{"compound": "(100)-oriented Ge2 Ni1 Ti1 surface", "space_group": "No. 31", "system": "7.7-Å-thick slab", "method": "PBE", "remark": "doubtful: it includes the strain energy of another functional's geometry", "surface energy σ [J/m2]": 1.05}
{"compound": "Cd5 Mg1 S1 Se2 Te3", "space_group": "No. 8", "method": "PBE", "hole effective mass (harmonic mean over directions) [m_0]": 0.217, "alloy formation enthalpy from the Cm parent compounds Cd6SSe2Te3 and Mg6SSe2Te3 [meV/atom]": 6.604}
{"compound": "As2 S3 Y4", "space_group": "No. 187", "system": "Y-site Sr (10-fold site), substitution level 1/12", "method": "PBEsol", "calculated HOMO-LUMO gap [eV]": 0.000}
{"compound": "CsKTeCl6", "space_group": "F-43m", "method": "HSE06", "calculated largest energy gap near the Fermi level [eV]": 3.571, "calculated HOMO-LUMO gap [eV]": 3.571}
{"compound": "Ga2AlAsSb2", "space_group": "P3m1", "system": "Te substituting for Sb (next to 3 Al and 1 Ga), 1 in 8", "method": "optB88-vdW", "remark": "doubtful: it includes the strain energy of another functional's geometry", "energy of substitution [eV]": -0.01}
{"compound": "ordered Hf0.5Ti0.5N", "space_group": "No. 123", "system": "neutral Ti antisite on the Hf site, 32-atom host supercell", "method": "LDA", "average outward relaxation of the first-neighbor shell around the defect [Å]": -0.028, "largest displacement of a host atom [Å]": 0.042}
{"compound": "S1 Se3 Sn3 Te2", "system": "2D sheet", "method": "r2SCAN", "remark": "doubtful", "CBM depth below vacuum [eV]": 5.53}
{"compound": "calcium plumbate (Ca2PbO4)", "space_group": "No. 55", "system": "(010) surface, 9.7-Å-thick slab", "method": "HSE06@PBE", "calculated electronic band gap [eV]": 2.92, "experiment": "Ca2PbO4 (Pbam): optical gap 2.94 eV (from a Tauc plot, at an unstated temperature, by diffuse reflectance, on a powder)"}
{"compound": "ordered Ge0.25Si0.75", "space_group": "No. 156", "method": "r2SCAN", "remark": "doubtful: it includes the strain energy of another functional's geometry", "formation energy from the elements [eV/atom]": 0.03}
{"compound": "(100)-oriented Al4 Sr1 surface", "space_group": "No. 139", "system": "8.9-Å-thick slab", "method": "PBE", "surface energy σ [J/m2]": 0.79}
{"compound": "Al4 Ga1 P1 Sb4", "space_group": "No. 160", "system": "Al-site Ge (site 2 of 4), substitution level 1/16", "method": "PBEsol", "lattice constant a [Å]": 4.275, "lattice parameter c [Å]": 51.95, "avg. dopant–NN distance (4 neighbors) [Å]": 2.629, "relative change in mean atomic volume [%]": 0.389}
{"compound": "Nb1 O10 Ta1 V2", "space_group": "No. 6", "system": "neutral vacancy on the vanadium sublattice (4-fold site), 28-atom host supercell", "method": "PBE", "average outward relaxation of the first-neighbor shell around the defect [Å]": 0.295, "largest displacement of a host atom [Å]": 1.035}
{"compound": "(010)-oriented As4 Hf1 Mo1 surface", "space_group": "No. 8", "system": "10.1-Å-thick slab", "method": "PBE", "remark": "doubtful: it includes the strain energy of another functional's geometry", "surface energy σ [J/m2]": 1.39}
{"compound": "ordered InSb0.75P0.25", "space_group": "No. 215", "method": "PBE", "bulk modulus B [GPa]": 41}
{"compound": "C1 Si4", "space_group": "No. 119", "system": "Si-site Sb (site 5 of 5), with 6.25% antimony", "method": "r2SCAN", "density of states within about 0.4 eV of the Fermi energy [states/eV per atom]": 0.132}
{"compound": "(110)-oriented CsCl-type RuTi surface", "system": "10.9-Å-thick slab", "method": "SevenNet-0 (machine-learned potential)", "surface energy σ [J/m2]": 1.66}